PBE gives the (11-20) surface of Mg2CdZnO4 in P3m1 (6.7 Å film) an ionization energy of 5.75 eV.
PBE gives the (010) face of InGaAlP3 in No. 44 (4.0 Å film) an ionization energy of 5.51 eV.
PBEsol+D3 predicts that the (11-20) surface of MgZnO2 in P3m1 (6.6 Å film) has an ionization energy of 5.60 eV.
PBE gives the (11-20) face of ordered Si0.5Ge0.25Sn0.25 in No. 160 (6.1 Å film, hydrogen-capped) an ionization energy of 4.75 eV.
HSE06 gives the (100) face of In3PAs2 in No. 44 (8.5 Å film) an ionization energy of 5.39 eV.
PBE+D3(BJ) gives a sheet of Cd2I3Cl in R-3m (3 layers) an ionization energy of 6.30 eV.
optB88-vdW gives the (100) face of ordered InSb0.5As0.5 in No. 115 (6.8 Å film) an ionization energy of 4.71 eV.
HSEsol predicts that an atomically thin sheet of ordered W0.5Mo0.5Te2 in No. 8 (2 layers) (remark: doubtful) has an ionization energy of 5.14 eV.
HSE06@PBE gives the (010) face of ordered Hf0.5Zr0.5O2 in No. 11 (3.6 Å film) an ionization energy of 7.39 eV.
PBE+D3(BJ) predicts that a sheet of Al6Te2SSe3 (remark: doubtful) has an ionization energy of 5.66 eV.
HSE06 predicts that an atomically thin sheet of GST124 in No. 160 (1 layer) (remark: doubtful) has an ionization energy of 4.79 eV.
PBE+rVV10L gives the (001) surface of rock-salt TlBr in Fm-3m (13.5 Å film) an ionization energy of 5.45 eV.
r²SCAN predicts that the (11-20) face of lithium gallium telluride in No. 160 (6.6 Å film) has an ionization energy of 5.67 eV.
HSEsol predicts that the (10-10) face of Pb3SeTe2 in No. 164 (15.5 Å film) has an ionization energy of 4.93 eV.
PBEsol predicts that the (11-20) face of ordered Mg0.5Zn0.5Te in No. 160 (8.8 Å film) has an ionization energy of 5.55 eV.
LDA predicts that an atomically thin sheet of Sc2Ge2S5 in No. 164 (2 layers) has an ionization energy of 6.29 eV.
When InP (F-43m) is measured, the ionisation energy is 5.7 eV (photoemission threshold). PBE predicts that the (10-10) surface of wurtzite InP in P63mc (7.3 Å film) has an ionization energy of 5.21 eV.
PBE gives the (11-20) surface of In3AlN4 in P3m1 (3.4 Å film) an ionization energy of 5.62 eV.
Measurements on WS2 (R3m) find an ionisation energy of 5.74 eV (film, 1 layer). r²SCAN gives an atomically thin sheet of tungsten disulfide in No. 194 (1 layer) an ionization energy of 5.86 eV.
optB88-vdW predicts that an atomically thin sheet of tungsten sulfoselenide in No. 164 (1 layer) (remark: doubtful) has an ionization energy of 5.40 eV.
HSE06@PBE gives the (10-10) face of AlInO3 in No. 194 (5.7 Å film) an ionization energy of 7.22 eV.
PBE+D3(BJ) predicts that an atomically thin sheet of TiSn2S6 in No. 12 (2 layers) has an ionization energy of 6.40 eV.
AM05 predicts that the (11-20) face of ordered Sn0.5Ge0.25Si0.25 in No. 160 (4.2 Å film, hydrogen-capped) has an ionization energy of 4.84 eV.
PBEsol gives a Ta_Nb center in a sheet of NbReS4 (16.7% Ta) an ionization energy of 5.81 eV.